According to HISS, Al6P2AsSb3 (P3m1) (-1.5% (11-20) biaxial strain) has a V/N of 24 Å^3/atom. At the r²SCAN level, Sr3GeO (Imma) shows a V/N of 26 Å^3/atom. As measured, Sr3GeO (Pnma) has a volume of 25.73 Å³/atom (diffraction).